DFT results

r²SCAN+rVV10 gives Ag_i in monoclinic Cs2Sr3Cl8 (#12) a binding energy of one added Ag atom of -2.53 eV.

HSE06 predicts that tetragonal Ag2InGaSe4 (#121) has a calculated band gap of 0.81 eV. Experiment gives AgGa0.5In0.5Se2 (alloy, I-42d) a band gap of 1.4 eV (optical transmission edge).